Simulation summary

[DFT-LDA] delta-iron monoselenide: near-Fermi-level density of states (DOS, window half-width ≈ 0.2 eV) = 1.428 states/eV per atom, mean magnitude of the group velocity on the Fermi surface = 1.181 10⁵ m/s, highest spin moment of any atom = 2.804 Bohr magnetons
[PBE+D4] tetragonal magnesium dihydride: average volume per atom = 9.9 Å^3/atom [experiment: volume 10.27 Å³/atom (diffraction)]